crystal & space group & case & theory & result & measured \\
\hline
LaIrGeSi2 & I4mm & - & r²SCAN & density 8.14 g/cm³; energy above competing phases -8 meV/atom; cohesive energy 5.72 eV/atom; states at Fermi level 0.28 per eV per atom & - \\
spinel MgIn2O4 & Fd-3m & - & r2SCAN+U & net magnetic moment 0.00 μB/atom & - \\
tetragonal ordered Hg$_{0.5}$Cd$_{0.25}$Zn$_{0.25}$S & I-4 & temperature: 600, bands: hse06, carriers: electrons, doping: 19 & derived from AMSET without the carriers' screening of phonons (r2SCAN's bands fitted to HSE06's, with spin-orbit coupling), and from the phonons' Boltzmann equation (r2SCAN+rVV10) & peak figure of merit with electrons at 600 K for the lattice scaled from 300 K 0.411 & - \\
GdIr & Cmcm & - & r²SCAN & formation energy -0.74 eV/atom & - \\
CaPtAl & Pnma & - & r²SCAN & density 7.31 g/cm³; energy above competing phases -17 meV/atom; cohesive energy 4.82 eV/atom; states at Fermi level 0.42 per eV per atom & - \\
cubic Laves phase SrPd$_{2}$ & - & - & first-order quasi-harmonic phonons in HSE06 (with r2SCAN's k-mesh correction) & volume at 300 K with vibrations by HSE06 20.75 Å³ per atom; share of the positive part of the expansion at 300 K that modes with a negative Grüneisen parameter cancel, by HSE06 0.00 % & volume 19.97 Å³/atom (diffraction) \\
trigonal Ti$_{8}$In$_{4}$BN$_{3}$ & P-3m1 & - & r²SCAN & free path beyond which half of the heat is carried at 300 K by the Boltzmann equation in r2SCAN 26.9 nm; share of the heat-carrying phonons' scattering that is by four-phonon collisions at 300 K by the Boltzmann equation in r2SCAN 6.2 % & - \\
LiAlTiO4 & Imma & - & Boltzmann equation in r2SCAN+U+rVV10 & share of the lattice thermal conductivity that is tunnelling between modes at 300 K by the Boltzmann equation in r2SCAN+U 8.14 %; lattice thermal conductivity in its worst direction at 300 K by the Boltzmann equation in r2SCAN+U 7.58 W/(m K); ratio of the best direction's lattice thermal conductivity to the worst's at 300 K by the Boltzmann equation in r2SCAN+U 1.83; mean width of the phonons, as a share of their frequency, at 300 K by the Boltzmann equation in r2SCAN+U 2.85 %; mean lattice thermal conductivity in r2SCAN+U with dispersion forces at 300 K 9.95 W/(m K) & - \\
chalcopyrite copper aluminium disulphide & I-42d & - & r2SCAN+rVV10 & volume 18.1 Å³/atom & volume 18.57 Å³/atom (diffraction) \\
orthorhombic CaAg$_{10}$Al$_{2}$ & Fmmm & (0 0 1)-oriented surface & r²SCAN & surface energy 1.00 J/m2 & - \\
monoclinic NaGaW$_{2}$O$_{8}$ & P2/c & - & derived from AMSET without the carriers' screening of phonons (r2SCAN's bands fitted to HSE06's, with spin-orbit coupling), and from the phonons' Boltzmann equation (r2SCAN+U) & peak figure of merit with electrons at 900 K for the lattice scaled from 300 K 0.054 & - \\
hexagonal V$_{2}$AlN & P6$_{3}$/mmc & - & GGA-PBEsol & bulk modulus 189 GPa & - \\
Ti4WC5 & R-3m & - & r²SCAN & volume 10.2 Å³/atom & - \\
monoclinic ordered Ga$_{0.25}$Al$_{0.75}$N & Cm & - & Boltzmann equation in r2SCAN & share of the lattice thermal conductivity that is tunnelling between modes at 300 K by the Boltzmann equation in r2SCAN 0.00 %; ratio of the best direction's lattice thermal conductivity to the worst's at 300 K by the Boltzmann equation in r2SCAN 1.41; lattice thermal conductivity in its worst direction at 300 K by the Boltzmann equation in r2SCAN 122.75 W/(m K); mean width of the phonons, as a share of their frequency, at 300 K by the Boltzmann equation in r2SCAN 0.30 %; mean lattice thermal conductivity in r2SCAN at 300 K 145.0 W/(m K) & - \\
orthorhombic Co$_{5}$Ga$_{6}$ & Immm & (0 0 1)-oriented surface & r²SCAN & work function 4.50 eV & - \\
tetragonal TiNi$_{6}$Ga & P4/mmm & (1 1 1)-oriented surface, no spin & GGA-PBEsol & work function 4.48 eV & - \\
tetragonal LaPdSn$_{3}$ & I4mm & - & r²SCAN & calculated band gap 0.00 eV & - \\
cubic Cd$_{3}$BeSe$_{4}$ & P-43m & - & r²SCAN & largest coupling of a longitudinal thickness vibration 0.2 %; largest longitudinal piezoelectric strain coefficient 2.2 pC/N; largest longitudinal piezoelectric stress coefficient 0.12 C/m²; largest transverse coefficient e31,f of a clamped film 0.11 C/m²; largest longitudinal piezoelectric voltage coefficient 25.0 mV m/N; largest harvesting figure e31,f²/ε 0.1 GPa & - \\
BaMn2O4 & Pbcn & - & r2SCAN+U, Reuss's bound at 300 K & Reuss bulk modulus at 300 K by r2SCAN+U 82.5 GPa & - \\
cubic Ni$_{3}$Sb$_{4}$O$_{6}$F$_{6}$ & I-43m & - & r2SCAN+U & density 5.45 g/cm³; energy above competing phases -19 meV/atom & density 5.501 g/cm³ (cubic, X-ray density) \\
orthorhombic La$_{4}$GeTe$_{3}$ & Cmmm & - & the Boltzmann equation for a metal (r2SCAN, scaled by Ziman's formula, with PBEsol's spin-orbit correction) & phonon-limited resistivity at 77 K by Ziman's formula in r2SCAN, with any correction for spin-orbit coupling 7.22 μΩ cm & - \\
orthorhombic In$_{5}$As$_{3}$S$_{3}$ & Pmm2 & (1 0 0)-oriented surface & r2SCAN+rVV10 & surface energy 0.60 J/m2 & - \\
hexagonal MnPdAs & P-62m & - & r²SCAN & volume 16.1 Å³/atom & - \\
CaRhAl & Pnma & (201) surface & r²SCAN & work function 3.36 eV & - \\